formula; space group; case; experiment; method; remark; result
beta-Ga2Se3; -; Ni_{Ga} defect (site 2 of 2), with 8.33% nickel; -; PBEsol+DMFT; -; "highest long-lived on-site d-electron moment in the paramagnetic (PM) phase 0.675 μ_B; max. instantaneous d moment 1.079 μ_B"
V3W3Mo; P-1; Fe_{Mo} defect, 1/4 substitution; -; PBEsol; -; substitution energy E_sub 0.25 eV
SnHfNb2S8; P2/m; V_{Nb}^0 defect (site 1 of 2), calculated in a cell of 24 atoms; -; HSE03; doubtful: the cell, or its vacuum, may be too small for this result; average DOS within approximately ±0.4 eV of the Fermi level 0.363 states/eV per atom
CaY3Zr2N6; C2/m; (100)-oriented surface, 7.1 Å slab; -; HSE12s; doubtful: it includes the strain energy of another functional's geometry; surface formation energy 1.43 J/m²
Cd2HgSe2Te; Imm2; (010) surface, 11.1 Å film; -; r2SCAN; -; E_vac − E_CBM 4.45 eV
Zr2Co2Al; Immm; V_{Zr}^0 defect, calculated in a cell of 30 atoms; -; r2SCAN+rVV10+SOC; -; average DOS within approximately ±0.4 eV of the Fermi level 0.814 states/eV per atom
SrPtCuZn; R3m; Hg_{Zn} defect, 1/8 substitution; -; OFR2; doubtful; average DOS within approximately ±0.4 eV of the Fermi level 0.373 states/eV per atom
MgCd4S2Se3; Cm; -; -; HSE06; -; "lattice constant a 7.342 Å; lattice constant b 4.239 Å; c lattice constant 17.52 Å"
VSn2NbS8; P2/m; Se substituting for S (site 2 of 4), 1 in 16; -; HSE06+D3(BJ); -; "average DOS within approximately ±0.4 eV of the Fermi level 0.038 states/eV per atom; spin polarization near the Fermi level 52.60 %; net spin magnetic moment per cell 4 μ_B; largest local magnetic moment (spin contribution) 1.764 μ_B"
SrNiCu2; R3m; neutral Sr vacancy, 32-atom cell, from the pure elements; -; BEEF-vdW; doubtful: it includes the strain energy of another functional's geometry; energy of formation 2.38 eV
Zn3V2O8; Cmce; W_{Zn} defect (site 2 of 2), 1/6 substitution; -; PBEsol; doubtful; substitution energy E_sub 1.65 eV
Ta2Nb2As5P3; Cm; As_{i}^0 defect, calculated in a cell of 36 atoms; -; r2SCAN; doubtful: a label or description may not fit the structure that was computed; max. displacement of host atoms 2.318 Å
KBe4As3; P4/mmm; V_{K}^0 defect, calculated in a cell of 32 atoms; -; WC; doubtful; "net spin magnetic moment per cell 0.004 μ_B; largest local magnetic moment (spin contribution) 0.000 μ_B"
CoAuCuSn3; P-3m1; Pd_{Cu} defect, 1/6 substitution; -; r2SCAN-L; doubtful: it includes the strain energy of another functional's geometry; substitution energy E_sub -0.85 eV
body-centered cubic W; -; -; -; HSE06; -; average DOS within approximately ±0.4 eV of the Fermi level 0.341 states/eV per atom
Co2PtPd; P4/mmm; (110)-oriented surface, 9.3 Å slab; -; PBEsol; -; work function Φ 5.04 eV
Ba2SnBi2; Cmc21; -; -; LDA; -; calculated energy band gap 0.00 eV
NiAgCu2; R-3m; (11-20)-oriented surface, 6.6 Å slab; -; PBEsol; -; "avg. NN distance rNN 2.441 Å; slab thickness between the outermost nuclei 5.762 Å; shortest interatomic distance d_min 2.286 Å"
Li3SbNi2O6; C2/m; -; volume 9.40 Å³/atom (298 K, diffraction); r2SCAN; -; average volume per atom 9.3 Å^3/atom
BaIn4Ge2; P42/mnm; -; -; PET-OMat-S (machine-learned potential); doubtful: the cell is unstable against strain in DFT; "elastic stiffness coefficient c11 36.83 GPa; elastic stiffness coefficient c12 38.57 GPa; elastic stiffness coefficient c13 30.42 GPa; elastic stiffness coefficient c33 49.92 GPa; elastic stiffness coefficient c44 11.30 GPa"
TiHf2TaSe8; P2/m; -; -; rVV10; -; enthalpy of formation -1.07 eV atom⁻¹
GaAl3P2As2; P3m1; (11-20)-oriented surface, 9.8 Å slab; -; HISS; doubtful: it includes the strain energy of another functional's geometry; surface formation energy 0.84 J/m²
BaSc2S3; P-3m1; -; -; SevenNet-0 (machine-learned potential); -; enthalpy of formation -1.89 eV atom⁻¹
Nb4CrSi3; I4/mcm; (101)-oriented surface, 8.8 Å slab; -; PBEsol; -; work function Φ 4.20 eV